DFT results

Q: What does LDA give for delta-tungsten mononitride [P-6m2]?
A: The mean atomic volume is 9.9 Å3/atom.
When it is measured, the volume is 10.23 Å³/atom (diffraction).

Task: estimate the PBEsol result for orthorhombic TiNiSi [Pnma] (+2% biaxial strain in the (001) plane).
Answer: mean atomic volume 13.1 Å3/atom
When unstrained TiNiSi (Pnma) is measured, the volume is 13.19 Å³/atom (diffraction).

Task: estimate the r2SCAN result for Cs2Pb2Br3I3 [Pmmm] (at 1 GPa).
Answer: mean atomic volume 44.3 Å3/atom

Q: What does rSCAN give for trigonal As3Ga2Sb [P3m1]?
A: The mean atomic volume is 26.7 Å3/atom.

Q: What does PET-OMAD-S (machine-learned potential) give for B1 scandium nitride?
A: The mean atomic volume is 11.1 Å3/atom.
In experiments on it, the volume is 10.94 Å³/atom (diffraction).

Task: estimate the PBEsol result for monoclinic HfSi4Ti2W [Pm].
Answer: mean atomic volume 14.9 Å3/atom

Q: What does PBEsol give for orthorhombic GaSbSeTe2 [Imm2]?
A: The mean atomic volume is 26.5 Å3/atom.

Q: What does r2SCAN give for monoclinic Al3AsBi3In [Cm]?
A: The mean atomic volume is 30.9 Å3/atom.

Task: estimate the PBEsol result for RuNiAl2 [P4/mmm] (-3% biaxial strain in the (001) plane).
Answer: mean atomic volume 12.1 Å3/atom

Q: What does PET-OMat-S+D3(BJ) (machine-learned potential) give for monoclinic HfSe4Zr [C2/m] ((100) in-plane biaxial strain of +1%)?
A: The mean atomic volume is 24.7 Å3/atom.

Q: What does PBE give for Sn2GeC [P-4m2] (at 4 GPa)?
A: The mean atomic volume is 21.5 Å3/atom.

Q: What does PBEsol give for orthorhombic CoNbO4 [Cmmm]?
A: The mean atomic volume is 10.0 Å3/atom.
Experimentally, CoNbO4 (C2/m) has a volume of 11.76 Å³/atom (diffraction).

Q: What does rigid-ion Morse (force field) give for tetragonal Ba4CaO5 [I4/mmm] ((100) in-plane biaxial strain of +1.6%)?
A: The mean atomic volume is 19.8 Å3/atom.

Task: estimate the MACE-MPA-0 (machine-learned potential) result for Sc4YN5 [R-3m].
Answer: mean atomic volume 12.2 Å3/atom

Task: estimate the PBE+D3(BJ) result for orthorhombic MoSe8W3 [Imm2] ((001) in-plane biaxial strain of +0.5%).
Answer: mean atomic volume 20.0 Å3/atom

Q: What does PBEsol give for tetragonal Ca2MnO6V [P4/mmm]?
A: The mean atomic volume is 10.5 Å3/atom.

Task: estimate the PBEsol result for orthorhombic palladium monogermanide.
Answer: mean atomic volume 15.8 Å3/atom
Measurements on it find a volume of 15.75 Å³/atom (diffraction).

Task: estimate the r2SCAN result for hcp tantalum [P63/mmc].
Answer: mean atomic volume 18.6 Å3/atom
When Ta (P-421m) is measured, the volume is 18.44 Å³/atom (295 K, diffraction).

Q: What does LDA give for orthorhombic Ge3O8Si [Immm]?
A: The mean atomic volume is 8.9 Å3/atom.

Task: estimate the PET-OMat-S+D3(BJ) (machine-learned potential) result for tetragonal titanium disulfide [I-42d].
Answer: mean atomic volume 23.4 Å3/atom
Experimentally, TiS2 (C2/m) has a volume of 39.12 Å³/atom (diffraction).

Q: What does PBE+D4 give for AgCuCl2 [P3m1] (at 6 GPa)?
A: The mean atomic volume is 19.0 Å3/atom.

Task: estimate the CHGNet 0.3.0 (machine-learned potential) result for Ba2Bi2O5 [P21/c] (-2.4% biaxial strain in the (001) plane).
Answer: mean atomic volume 19.9 Å3/atom

Q: What does PBEsol give for scheelite zirconium germanate?
A: The mean atomic volume is 10.4 Å3/atom.
In the lab, ZrGeO4 (I41/a) shows a volume of 10.41 Å³/atom (diffraction).

Q: What does PBE give for MnCoIn2 [Fm-3m] (at 3 GPa)?
A: The mean atomic volume is 16.1 Å3/atom.